formula  symmetry  functional  elastic Debye temperature [K]  expt.
GeLi2MgS2Se2  C2, no. 5  DFT (PBEsol)  265.2  -
Ga3BP4  Amm2  GFN1-xTB (tight binding)  408.3  -
CaClI3Rb2  Immm, no. 71  DFT (PBEsol)  121.8  -
BrCa2ClO2Zn  I4mm, no. 107  DFT (PBEsol)  350.8  -
CuGaLu  P63/mmc, no. 194  HSE06 hybrid DFT  309.8  -
CdCu2I4  I-42m, no. 121  DFT-LDA  148.5  -
Ca2CsO5Ta  Immm, no. 71  DFT (PBEsol)  429.6  -
BeTe2Zn  Pmn21, no. 31  PET-OMat-S+D3(BJ) (machine-learned potential)  265.1  -
Be3HgS2Se2  Cmm2, no. 35  MACE-MPA-0 (machine-learned potential)  329.4  -
AsSc4Te3  Cmmm, no. 65  r2SCAN meta-GGA  314.4  -
AgNaCdSiS4  I-4  HSE06 hybrid DFT  251.2  -
AgCaPdZn  R3m, no. 160  DFT (PBEsol)  241.1  -
MgPb2Sn2Te5  Imm2, no. 44  DFT (PBEsol)  203.9  -
HfRhCuAl  F-43m  DFT (PBEsol)  273.1  -
MgScTi  I4mm, no. 107  DFT (PBEsol)  421.8  -
BO4V  I41/amd, no. 141  DFT (PBEsol)  1045  -
BaMgSe2  P63/mmc, no. 194  HSE12+SOC  243.1  -
Se3Y2  C2/c, no. 15  DFT (PBEsol)  261.2  -
As2BGa3Sb2  Pmm2, no. 25  DFT (PBEsol)  307.1  -
MgO2S4V2  Cm, no. 8  PET-OMAD-S (machine-learned potential)  266.8  -
CaAgAsO4  I-4  r2SCAN meta-GGA  158.8  -
SbTi3  Cmcm, no. 63  DFT (PBEsol)  282.5  SbTi3 (Pm-3n): Debye temperature 251 K (polycrystal, calorimetric, T³ term of the low-temperature heat capacity)
BaGe2Ir  R-3m, no. 166  DFT-LDA  233.6  -
ZnSiN2  R3m  DFT-LDA  666.7  -